At the GW (G₀W₀@r²SCAN) level, Si5O(PO4)6 (R-3, No. 148) shows a calculated least direct gap of 9.77 eV, a quasiparticle weight at valence top of 0.83 and a quasiparticle weight at conduction bottom of 0.88. According to hybrid DFT (HSE06), HfH2Se (R3m) has a calculated least direct gap of 1.32 eV, a calculated band gap with spin-orbit coupling of 1.02 eV and a calculated least direct gap with spin-orbit coupling of 1.26 eV. At the hybrid DFT (HSE06) level, K2Al2H2O3 (C2/m) shows a calculated least direct gap of 6.38 eV and a calculated band gap with spin-orbit coupling of 6.21 eV. According to hybrid DFT (HSE06), Ca2RuSbO6 (P21/c, No. 14) has a calculated least direct gap of 2.26 eV. At the DFT (r2SCAN) level, Rb2Mg(SeO4)2·6H2O (P21/c) shows a calculated least direct gap of 4.94 eV. According to DFT (r2SCAN), Bi2CuO3(SO4) (C2/c, No. 15) has a calculated least direct gap of 1.69 eV and a calculated band gap with spin-orbit coupling of 1.62 eV. According to hybrid DFT (HSE06), Cs2AmF6 (P-3m1) has a calculated least direct gap of 3.48 eV. According to hybrid DFT (HSE06), CH6N6O (P21/c, No. 14) has a calculated least direct gap of 5.45 eV and a calculated band gap with spin-orbit coupling of 5.33 eV. According to r²SCAN+rVV10, RbCuMnTe2 (I-4m2, No. 119) has a calculated least direct gap of 1.79 eV and a calculated band gap with spin-orbit coupling of 1.59 eV. At the hybrid DFT (HSE06) level, BaZnAsF (P4/nmm, No. 129) shows a calculated least direct gap of 1.01 eV and a calculated band gap with spin-orbit coupling of 0.92 eV. At the hybrid DFT (HSE06) level, Li4Ca3Mn2N6 (C2/m, No. 12) shows a calculated least direct gap of 1.31 eV. According to hybrid DFT (HSE06), K2PaI2Br4 (C2/m, No. 12) has a calculated least direct gap of 3.26 eV. At the hybrid DFT (HSE06) level, Ag3RuCl7 (Cm, No. 8) shows a calculated least direct gap of 1.09 eV. According to hybrid DFT (HSE06), FeSnF6 (P-1, No. 2) has a calculated least direct gap of 2.51 eV and a calculated band gap with spin-orbit coupling of 2.51 eV. According to hybrid DFT (HSE06), C15H17FN2O2 (P-1) has a calculated least direct gap of 4.09 eV and a calculated band gap with spin-orbit coupling of 4.05 eV. At the r²SCAN+U level, Ca3Cr2O8 (C2, No. 5) shows a calculated least direct gap of 0.59 eV. According to hybrid DFT (HSE06), Ba3ScBi3 (P21/c, No. 14) has a calculated least direct gap of 1.53 eV, a calculated band gap with spin-orbit coupling of 1.25 eV and a calculated least direct gap with spin-orbit coupling of 1.28 eV. At the hybrid DFT (HSE06) level, MnScInTe3 (P21/m, No. 11) shows a calculated least direct gap of 1.17 eV and a calculated band gap with spin-orbit coupling of 0.79 eV. According to hybrid DFT (HSE06), Nb2Co2InSb (I-42d, No. 122) has a calculated least direct gap of 0.95 eV, a calculated band gap with spin-orbit coupling of 0.89 eV and a calculated least direct gap with spin-orbit coupling of 0.89 eV. According to hybrid DFT (HSE06), Li2InPaBr8 (P2/m, No. 10) has a calculated least direct gap of 1.36 eV, a calculated band gap with spin-orbit coupling of 1.12 eV and a calculated least direct gap with spin-orbit coupling of 1.16 eV. According to hybrid DFT (HSE06), K2TbDyS4 (P2/m, No. 10) (remark: 4f levels left out) has a calculated least direct gap of 3.20 eV. According to DFT (r2SCAN), Na3TmSi2O7 (P63, No. 173) (remark: 4f levels left out) has a calculated least direct gap of 4.68 eV. According to hybrid DFT (HSE06), Lu2Mo4O15 (P21/c, No. 14) has a calculated least direct gap of 4.84 eV and a calculated band gap with spin-orbit coupling of 4.74 eV. According to hybrid DFT (HSE06), ZnNi2SbO6 (R3, No. 146) has a calculated least direct gap of 1.68 eV. At the hybrid DFT (HSE06) level, CdZnSe2 (Pnma, No. 62) shows a calculated least direct gap of 1.57 eV and a calculated band gap with spin-orbit coupling of 1.56 eV. When CdZnSe2 (alloy, F-43m) is measured, the band gap is 2.1 eV (experimental value quoted from Adachi's 2009 compilation). At the hybrid DFT (HSE06) level, Cs3Bi2Br6Cl3 (P-3m1, No. 164) shows a calculated least direct gap of 3.34 eV, a calculated band gap with spin-orbit coupling of 2.41 eV and a calculated least direct gap with spin-orbit coupling of 2.57 eV. According to hybrid DFT (HSE06), CuCmOTe (P4/nmm, No. 129) has a calculated least direct gap of 2.32 eV and a calculated band gap with spin-orbit coupling of 1.99 eV. At the DFT (r2SCAN) level, Ba3Sn4 (P42/mnm, No. 136) shows a calculated least direct gap of 0.48 eV and a calculated band gap with spin-orbit coupling of 0.30 eV. According to hybrid DFT (HSE06), CrF5 (Pbcm, No. 57) has a calculated least direct gap of 3.13 eV. According to hybrid DFT (HSE06), RbFeTiS3 (Cmcm, No. 63) has a calculated least direct gap of 1.11 eV. According to hybrid DFT (HSE06), LiLa2NpS6 (P21/c, No. 14) has a calculated least direct gap of 1.84 eV. According to hybrid DFT (HSE06), Na4PbGe2Te6 (C2, No. 5) has a calculated least direct gap of 1.80 eV, a calculated band gap with spin-orbit coupling of 1.33 eV and a calculated least direct gap with spin-orbit coupling of 1.62 eV.